Calculated properties

formula & symmetry & theory & mean atomic volume [Å^3/atom] & observed \\
\hline
UPt2Si2 & P4/nmm & r2SCAN & 17.5 & volume 17.07 Å³/atom (diffraction) \\
cubic Na3YO3 & Pm-3m & r2SCAN & 14.3 & - \\
orthorhombic Rb2NaLaAs2 & Ibam & r2SCAN & 36.4 & - \\
TaWB & Cmcm & r2SCAN & 12.8 & - \\
monoclinic Ag3F4 & P21/c & r2SCAN & 14.8 & - \\
orthorhombic NaCaMnO4 & Fdd2 & r2SCAN & 13.7 & - \\
cubic Li2RhCd & F-43m & r2SCAN & 15.3 & - \\
triclinic Ba3Ge7S17 & P1 & HSEsol & 23.8 & - \\